Computed values

[r2SCAN meta-GGA] hexagonal tungsten carbide(10-10) surface (space group P63mc), 10.8 Å film: near-Fermi-level density of states (DOS, window half-width ≈ 0.2 eV) = 0.309 states/eV per atom
[HSE06@PBE] rock salt zinc(II) oxide: computed E_g^dir = 3.848 eV; vs lab value: ZnO (P63mc): band gap 3.37 eV (powder, 10 K, photoluminescence)
[vdW-DF2] orthorhombic HfWO5 (space group Pmma), neutral W_Hf center, 28-atom cell (remark: doubtful: the moment doesn't fit the electron count, so bands are partly filled on this k-mesh): computed maximum bandgap in the neighbourhood of the Fermi energy = 0.869 eV, computed E_gap (HOMO-LUMO) = 0.000 eV
[PET-OMAD-S+D3(BJ) (machine-learned potential)] trigonal Hf2SSe3 (space group P3m1), neutral Se_S center, under -2% of biaxial strain in the (0001) plane, 24-atom cell, from the pure elements: E_f = 0.63 eV
[DFT-LDA] tetragonal HfSiS (space group P4/nmm), neutral V_Si center, under -1% of biaxial strain in the (001) plane, 24-atom cell, from the pure elements (remark: doubtful: it includes the strain energy of another functional's geometry): E_f = 2.38 eV
[r2SCAN meta-GGA] trigonal TiCrAlC(10-10) surface (space group P-3m1), 5.1 Å film (remark: doubtful): near-Fermi-level density of states (DOS, window half-width ≈ 0.2 eV) = 0.887 states/eV per atom
[PET-OMat-S (machine-learned potential)] ScInGa2Al2N6 (space group Cm): volume = 12.5 Å^3/atom
[HSE06@PBE] yttrium orthoaluminate, (11-20)-cut slab, about 11 Å thick (on the ordered crystal's own axes), with S for the outermost O: ionization potential (IP) = 8.24 eV